Computed values

[HISS] (100) Y5SnSe4 surface [I4/m], 9.2 Å thick film: calculated band gap = 0.00 eV
[HSEsol+SOC] lead(IV) oxide (PbO2) [Pnnm], (001) facet, 8.5 Å thick film: calculated band gap = 1.02 eV; vs experimental value: bulk PbO2 (β, P42/mnm): optical gap = 1.7 eV
[DFT-HSE06] (100) Ta6Nb5 surface [C2/m], 11.7 Å thick film: calculated band gap = 0.00 eV
[r2SCAN+D3(BJ)+SOC] (110) Ta5Rh4Pt surface [P4/mmm], 6.0 Å thick film: calculated band gap = 0.00 eV
[DFT-HSE06] PtNiAgAl3 [P3m1], (11-20) surface, 7.2 Å film: calculated band gap = 0.00 eV
[DFT-HSE06] (010) CoNiAs surface [Pnma], 7.0 Å thick film: calculated band gap = 0.00 eV
[DFT-HSE06] Mg6MnGa2, film, in (10-10) orientation,, thickness ≈ 14 Å, indices referred to the ordered cell (remark: not the ground state): calculated band gap = 0.00 eV
[r2SCAN+SOC] (110) La5CS4 surface [I4/m], 6.4 Å thick film: calculated band gap = 0.00 eV
[HSEsol+SOC] MoPt2 [Immm], (100) surface, 8.2 Å film: calculated band gap = 0.00 eV
[r2SCAN+SOC] (010) Sc3Te2S2 surface [C2/m], 9.4 Å thick film: calculated band gap = 0.00 eV
[DFT-PBEsol] (010) NbPdSi surface [Pnma], 9.4 Å thick film: calculated band gap = 0.00 eV
[DFT-HSE06] GdAlO3 perovskite [Pnma]: calculated band gap = 6.77 eV; vs experimental value: optical gap = 7.08 eV (host exciton energy)
[HSE12s] BaPt2Zn2 [I4/mmm], (100) surface, 6.5 Å film: calculated band gap = 0.00 eV
[HSEsol] (010) PtPd5Cu6 surface [Cmmm], 18.9 Å thick film: calculated band gap = 0.00 eV
[HISS] (010) Y4AlCl5 surface [C2/m], 3.7 Å thick film: calculated band gap = 0.58 eV
[DFT-PBEsol] YZn2Ga, film, in (10-10) orientation,, around 7 Å in thickness, indices relative to the ordered structure's axes, outermost Y exchanged for Dy: calculated band gap = 0.00 eV
[DFT-r2SCAN] TaPt4 [I4/m]: calculated band gap = 0.00 eV
[DFT-HSE06] (11-20) LaFe2Si surface [R-3m], 4.0 Å thick film: calculated band gap = 0.00 eV
[sX-LDA] Ba2ZnSn [Fm-3m]: calculated band gap = 0.00 eV
[PBEsol+D3(BJ)+U] EuZn2Ge2 [I4/mmm]: calculated band gap = 0.00 eV
[DFT-HSE06] SrCaSi [P-62m]: calculated band gap = 0.38 eV
[DFT-PBEsol] TaGeSb, film, in (100) orientation,, around 7 Å in thickness, indices relative to the ordered structure's axes, outermost Ta exchanged for Nb: calculated band gap = 0.00 eV
[HSE12] RaCoO6At [P312]: calculated band gap = 3.17 eV
[DFT-HSE06] Mn2ZnC [R-3m]: calculated band gap = 0.00 eV
[PBE0@PBE] Ge6TeSe5 [Cm], (010) surface, 17.8 Å film: calculated band gap = 1.58 eV
[r2SCAN+rVV10] (110) MgMnF4 surface [C2/c], 9.2 Å thick film: calculated band gap = 3.40 eV
[DFT-PBEsol] (11-20) SrHfSb2 surface [R-3m], 4.2 Å thick film: calculated band gap = 0.86 eV
[DFT-HSE06] Mo2O2Br3Cl5 [P1]: calculated band gap = 1.55 eV
[TASK] Ba2Zn2PSbO [P1]: calculated band gap = 1.28 eV
[DFT-HSE06] Y4BSeS2 [Cmmm]: calculated band gap = 0.00 eV
[DFT-HSE06] CuInSn [P4/nmm]: calculated band gap = 0.00 eV
[BEEF-vdW] (0001) Mg4PdZn2 surface [R-3m], 14.4 Å thick film: calculated band gap = 0.00 eV